Simulation summary

| Compound | Symmetry | Case | Method | Result | measured |
|---|---|---|---|---|---|
| ScTaO4 | P-4m2 | - | GW (G₀W₀@PBE) | calculated lowest direct bandgap 4.413 eV | - |
| α-PtO2 | P6_3mc, #186 | -3% uniaxial strain along [1-100] | HSE06@PBE | calculated lowest direct bandgap 3.416 eV | - |
| Hg6S5Se | P3m1, #156 | - | PET-MAD-S 1.6 (machine-learned potential) | shear modulus (VRH average) 12.46 GPa; E_VRH 34.64 GPa; C11 70.16 GPa; C12 47.04 GPa; C13 38.87 GPa; C33 80.88 GPa | - |
| ordered SnS0.25Se0.75 | Pm, #6 | at 2 GPa | GLLB-SC | calculated band-gap energy 0.98 eV | SnS0.25Se0.75 (alloy, Pnma) at ambient pressure: band gap = 0.99 eV (77 K) |